1. intermetallic HfZr₂Pt₃Sn₃ in No. 38, constrained to the HfZr₂Pt₃Zn₃ lattice: r²SCAN computed bandgap energy 0.00 eV
2. tin germanide (SnGe₃) in No. 160: HSE06 computed bandgap energy 0.00 eV
3. lithium tin antimonide (LiSnSb) in No. 156: HSE06 computed bandgap energy 0.00 eV
4. NbCu in P4/mmm: BEEF-vdW computed bandgap energy 0.00 eV
5. intermetallic PdNi₂Al in No. 123, at p = 5 GPa: HSE06 computed bandgap energy 0.00 eV
6. magnesium cadmium sulfide (Mg₃CdS₄) in No. 65: GW (G0W0@PBEsol) computed bandgap energy 2.78 eV
7. Hf2CO in P4/nmm: HSE06 computed bandgap energy 0.00 eV
8. CsKLi4AsP in Pmm2: r²SCAN+rVV10 computed bandgap energy 1.09 eV
9. beryllium magnesium zinc sulfide (BeMgZn₂S₄) in No. 111, (100) in-plane biaxial strain of -0.5%: DD-r²SCANH computed bandgap energy 4.87 eV
10. cobalt hafnium zirconium silicide (Co₄HfZrSi₄) in No. 65: HSE06 computed bandgap energy 0.00 eV
11. scandium zirconium oxide (Sc₂Zr₂O₇) in No. 227: HSE06 computed bandgap energy 3.38 eV
12. sodium barium phosphide (Na₄BaP₂) in No. 166: DD-RSH-CAM computed bandgap energy 1.50 eV
13. C in R-3m, +2.4% shear strain between [1-100] and [0001]: rVV10 computed bandgap energy 0.00 eV [observed: unstrained C (phase not stated): band gap 5.48 eV (extrapolated to 0 K)]
14. BN in No. 187: r²SCANh computed bandgap energy 5.64 eV [observed: optical gap 6.04 eV (deep-UV cryogenic micro-photoluminescence of the exciton)]
15. CuIn2AsSe2 in I-4m2: PBEsol+SOC computed bandgap energy 0.00 eV
16. Hg₃Zn₅S₅Se₃ in No. 156: MS-PBEl (remark: doubtful: the gap is so narrow that the bands may be crossed or inverted) computed bandgap energy 0.06 eV
17. MgAgAs-type ScAuSn: HSE06 computed bandgap energy 0.31 eV
18. yttrium gallium silicide (YGaSi₂) in No. 123: MS-B86bl computed bandgap energy 0.00 eV
19. In₂AlGaB₂N₆ in No. 1: HSE06 computed bandgap energy 2.74 eV
20. indium tin sulfide (In₂SnS₅) in No. 1: HSE06 computed bandgap energy 2.37 eV
21. intermetallic CaYRh₂ in No. 225, constrained to the CaYPt₂ lattice: HSE06 computed bandgap energy 0.00 eV
22. tin silicide (Sn₃Si₂) in No. 44, -0.5% uniaxial strain parallel to [010]: LDA computed bandgap energy 0.00 eV
23. intermetallic Zn₂ZrTi in No. 99: r²SCAN+rVV10 computed bandgap energy 0.00 eV
24. Ti₂Sn₃S₇Se₃ in No. 156: HSE06+D3(BJ) computed bandgap energy 0.66 eV
25. CdCN₂ in No. 166: PBEsol computed bandgap energy 2.24 eV
26. cesium titanium selenide (Cs₂TiSe₃) in No. 63, +2% biaxial strain in (010), no Poisson relaxation: RS-DDH computed bandgap energy 2.50 eV
27. cesium silver arsenide (Cs₃Ag₃As₂) in No. 166, constrained to the Cs₃Ag₃P₂ lattice: DD-RSH-CAM computed bandgap energy 2.28 eV
28. KRbCrH5 in Pmmm: r²SCAN+SOC (remark: not the ground state) computed bandgap energy 1.83 eV
29. Cu2InGaTe4 in I-4, +2.25% biaxial strain in the (110) plane, other dimensions held: HSE06 computed bandgap energy 0.97 eV [observed: Cu2InGaTe4 (alloy, I-42d): band gap 1.27 eV (film, optical absorption)]
30. Ta2Se in P4/nmm, +2% biaxial strain in the (001) plane: HISS computed bandgap energy 0.00 eV [observed: unstrained Ta2Se (P4/nmm): band gap 0 eV (a metal, no gap)]
31. Ba₅SrS₂Se₄ in No. 12: HSE06 computed bandgap energy 2.88 eV
32. W₃SiGe₅ in No. 5, shear strain of +3.6% between the [001] and [010] directions: HISS+SOC computed bandgap energy 0.00 eV